First-principles data

| crystal | space group | system | theory | remark | result | observed |
|---|---|---|---|---|---|---|
| Mg1 O4 Si1 Zn1 | Imma | (001) in-plane biaxial strain of +1.6% | PBEsol | - | calculated band gap 2.70 eV | - |
| Cr2 Hf1 N5 Ti2 | R3m | - | SevenNet-l3i5 (machine-learned potential) | - | shear modulus (Hill average) 39.09 GPa; Young's modulus (Hill average) 110.1 GPa; elastic constant C11 272.1 GPa; elastic constant C12 175.4 GPa; elastic constant C13 154.1 GPa; elastic constant C33 292.7 GPa | - |
| O6 Sn1 Sr1 Y2 | R32 | - | SevenNet-l3i5+D3(BJ) (machine-learned potential) | - | formation energy -2.71 eV/atom | - |
| SnSSe | C2/m | - | PBE+D3(BJ) | - | calculated band gap 0.70 eV | SnSSe (alloy, P-3m1): band gap 1.59 eV (nanostructure, diffuse reflectance) |
| Br2 Ca4 N1 Sb1 | I-4m2 | P = 4 GPa | PBEsol | - | lattice constant a 5.662 Å; lattice constant c 11.89 Å; density 3.970 g/cm³; mean distance to the nearest neighbour 2.635 Å; shortest distance from Br to its first shell of neighbours 2.831 Å; longest distance from Br to its first shell of neighbours 3.005 Å | - |
| indium orthoarsenate | Cmcm | - | LDA | - | density 5.579 g/cm³; lattice constant a 5.540 Å; lattice constant b 8.032 Å; lattice constant c 6.789 Å | - |
| MnO2 | P42nm | +1.5% biaxial strain in the (001) plane | PBE | - | volume 9.6 Å³/atom | unstrained MnO2 (P42/mnm): volume 9.25 Å³/atom (diffraction) |
| Al1 B7 N8 | Fmm2 | P = 1 GPa | PET-OMAD-S+D3(BJ) (machine-learned potential) | - | volume 8.9 Å³/atom | - |
| B2 osmium monosilicide | - | - | PBEsol | doubtful | density of states within about 0.2 eV of the Fermi level 0.160 states/eV per atom | - |
| ordered Hf0.25Ti0.75O2 | Cmmm | - | r2SCAN | - | calculated band gap 2.43 eV | - |
| NaCoSiO4 | Pnma | - | r2SCAN | - | net magnetic moment 0.00 μB/atom | - |
| Ga1 In4 N6 Y1 | Cm | - | optB88-vdW | doubtful | hole mass (harmonic mean over directions) 1.867 m_e | - |